Al4GaIn2P7 in Imm2, orthorhombic, +1% equibiaxial strain in (001); GFN1-xTB (tight binding); volume: 23.0 A^3/atom
Sn2Cd3Se2Te3 in I4mm, tetragonal, under an applied pressure of 2 GPa; DFT-LDA; volume: 25.4 A^3/atom
ErLiH2F2 in R3m, at 8 GPa; DFT (PBEsol); volume: 10.1 A^3/atom
Nb2TiMoO8 in Cm; PET-OMat-S (machine-learned potential) (remark: not the ground state); volume: 14.0 A^3/atom
AlIn4P3Sb2 in R3m, rhombohedral; DFT (PBEsol); volume: 27.8 A^3/atom
WSSe in P3m1, trigonal; GFN1-xTB (tight binding); volume: 17.9 A^3/atom
Hf2PbBaO6 in Amm2, orthorhombic; rSCAN; volume: 14.3 A^3/atom
zinc-blende gallium arsenide in F-43m, cubic, -1% equibiaxial strain in (001); DFT-LDA; volume: 21.8 A^3/atom; vs observed: unstrained GaAs (F-43m): volume = 22.59 Å³/atom (diffraction)
Ta2O5 in Cmmm; PET-MAD-S 1.6 (machine-learned potential); volume: 13.8 A^3/atom; vs observed: Ta2O5 (Pmmm): volume = 12.73 Å³/atom (diffraction)
B2 HfCo in Pm-3m; WC (remark: not the ground state); volume: 15.3 A^3/atom; vs observed: volume = 15.84 Å³/atom (diffraction)
niobium disulfide in R3m, rhombohedral, under an applied pressure of 8 GPa; optB88-vdW; volume: 17.6 A^3/atom
HfTi3O8 in Cm, -1.2% biaxial strain in the (001) plane; GFN1-xTB (tight binding); volume: 11.1 A^3/atom
Ga2In4PAs5 in P3m1, trigonal, under an applied pressure of 4.5 GPa; DFT (PBEsol); volume: 24.3 A^3/atom
Sc2AlN3 in C2/m, -4.5% uniaxial strain along [100]; PET-MAD-S 1.6+D3(BJ) (machine-learned potential); volume: 9.9 A^3/atom
Al2GaSrAs in P3m1, trigonal; r2SCAN meta-GGA; volume: 23.4 A^3/atom
Co2GeS2Se in P21, -2.4% biaxial strain in the (010) plane; PET-OMat-S (machine-learned potential); volume: 14.1 A^3/atom
Ba2SiVS6 in P-3m1, trigonal; PET-OMat-S (machine-learned potential); volume: 22.7 A^3/atom
PtCu2 in Immm, orthorhombic; DFT (PBEsol); volume: 12.7 A^3/atom
NbLaBa2O6 in C2/m, monoclinic, +1% equibiaxial strain in (100); DFT (PBE); volume: 16.7 A^3/atom; vs observed: unstrained NbLaBa2O6 (C2/m): volume = 16.10 Å³/atom (diffraction)
Rb3BrI2 in P4/mmm, tetragonal; DFT-LDA; volume: 36.5 A^3/atom
ordered Cd0.75Hg0.25Te in P3m1, trigonal; PET-OMAD-S+D3(BJ) (machine-learned potential); volume: 33.1 A^3/atom
TiO2 in Fd-3m, +1.2% biaxial strain in the (001) plane; LAK; volume: 25.0 A^3/atom; vs observed: unstrained TiO2 (P42/mnm): volume = 10.41 Å³/atom (diffraction)
NiSbTe4 in P2/m, monoclinic, uniaxial [100] strain of -0.8%; PBE+D3(BJ); volume: 25.8 A^3/atom
C14 Os2Zr, +1.2% equibiaxial strain in (0001); DFT (PBEsol); volume: 16.7 A^3/atom; vs observed: unstrained Os2Zr (P63/mmc): volume = 16.57 Å³/atom (diffraction)